Calculated properties

Within DFT (PBEsol), the (100) surface of Ti2Mo2CN (space group #44) (4.2 Å thick layer) is found to have a work function of 3.63 eV.

Within WC, the (11-20) surface of ScVC2 (space group R-3m) (9.2 Å film) (remark: doubtful: it includes the strain energy of another functional's geometry) is found to have a surface energy of 2.73 J/m2.

The (11-20) surface of CoAg (space group #166) (9.5 Å thick layer) was studied in DFT (PBEsol), where its work function equals 4.30 eV.

Within DFT (PBEsol), the (11-20) surface of CrPtTe2 (space group #164) (8.4 Å thick layer) is found to have a work function of 4.64 eV.

Within PBEsol+D3(BJ), the (100) surface of AgAuTe (space group #63) (4.4 Å thick layer) is found to have an ionization potential of 5.25 eV.

SrAg2Si2 (space group I4/mmm) was studied in SevenNet-0 (machine-learned potential), where its formation energy equals -0.32 eV/atom.

Within DFT (PBEsol), the (110) surface of V2MoRu (space group #225) (8.5 Å thick layer) is found to have a surface energy of 3.09 J/m2.

A sheet of WCrO6 (space group P4/n) (2 layers) was studied in rev-vdW-DF2 (remark: doubtful), where its cleavage energy equals 0.45 J/m2.

Sn2SiGe (space group #44) was studied in PET-OMat-S (machine-learned potential), where its bulk modulus equals 49 GPa.

Within HSE06@PBE, Hf3ZrS4Se4 (space group #156) is found to have a theoretical smallest direct gap of 1.449 eV.

Within PET-OMAD-S+D3(BJ) (machine-learned potential), AlN (space group F-43m) is found to have a volume of 10.3 Å³/atom. In experiments on AlN (P63mc), the volume is 10.43 Å³/atom (diffraction).

InGa2P2Sb (space group #119) was studied in DFT (PBEsol), where its lattice constant a equals 4.104 Å, its lattice constant c equals 17.46 Å, its density equals 4.945 g/cm³, its mean distance to the nearest neighbour equals 2.466 Å and its shortest distance between two atoms equals 2.414 Å.

Within vdW-DF, the (001) surface of MoAlB MAB phase (space group #63) (4.6 Å thick layer) is found to have a theoretical band gap of 0.00 eV. In experiments on bulk MoAlB (Cmcm), the band gap is 0 eV (metallic, no gap).

Within PET-OMat-S (machine-learned potential), Ge3Si2 (space group #8) is found to have a volume of 22.3 Å³/atom.

Within DFT (PBE), substitutional Mn on the Si site (site 1 of 3) in Si3Ge5 (space group #156) (1-in-12 replacement) (remark: doubtful: the moment doesn't fit the electron count, so bands are partly filled on this k-mesh) is found to have a net spin moment of the cell of 3.409 μB and a largest spin moment on one atom of 3.283 μB.

The (010) surface of Sn3GeSi2 (space group Imm2) (6.5 Å film, hydrogen-capped) was studied in DFT (PBE), where its theoretical band gap equals 0.36 eV.